DFT results

compound  space group  experiment  method  result
AgMoF6  P-1, #2  -  r2SCAN+U  site moments (Mo) 0.54 μB
KGaSe2  C2/c  -  r2SCAN+rVV10  hole mass (along a) 1.1 m_e; hole mass (along b) 1.1 m_e
EuCu2SiS4  I-42m  EuCu2SiS4 (P3121): band gap = 2.36 eV  DFT (r2SCAN)  theoretical least direct gap 0.80 eV
Ag3RuCl8  C222  -  r2SCAN+rVV10  states at the Fermi level 0.40 per eV per atom